First-principles data

r²SCAN predicts that Ga3Ag4MgCa2 [P-4m2] has a crystal density of 5.861 g/cm3, a ⟨dNN⟩ of 2.732 Å, a unit-cell edge length a of 4.352 Å, a unit-cell parameter c of 11.15 Å and an average Ag-site bond length (first coordination sphere) of 2.643 Å.
PBEsol predicts that NiAs-type ZrTe has an average volume per atom of 23 Å³/atom. In experiments on ZrTe (P63/mmc), the volume is 22.49 Å³/atom (diffraction).
PBEsol predicts that Fe4UC4 [I4/m] (remark: without LO-TO splitting) has an ω_max(Γ) of 732 1/cm.
HSE06 gives PtLa4SeS2 [Cmmm] (remark: doubtful: it includes the strain energy of another functional's geometry) a total-energy difference E − E(ordered P2/m) of -5.113 meV atom⁻¹.
HSE06 predicts that Ca2ZrS2Se2 [I4/mmm] (at 2 GPa) has a calculated lowest direct bandgap of 0.778 eV.
HISS gives cubic Laves phase Al2La a N(E) within ~0.2 eV of EF of 0.519 states/eV per atom, a Voigt–Reuss–Hill shear modulus of 52.00 GPa, an E_Hill of 125.6 GPa, an elastic stiffness constant C11 of 156.0 GPa, an elastic stiffness constant C12 of 29.35 GPa and an elastic stiffness constant C44 of 45.57 GPa. In the lab, it shows a C11 of 144 GPa.
HISS gives In3ZnCo8Mn4 [Pm-3m] a magnetic moment per atom of 1.8 μ_B/atom.
PBEsol predicts that VTiO4 [C2/m] has a ΔEf of -2.8 eV per atom.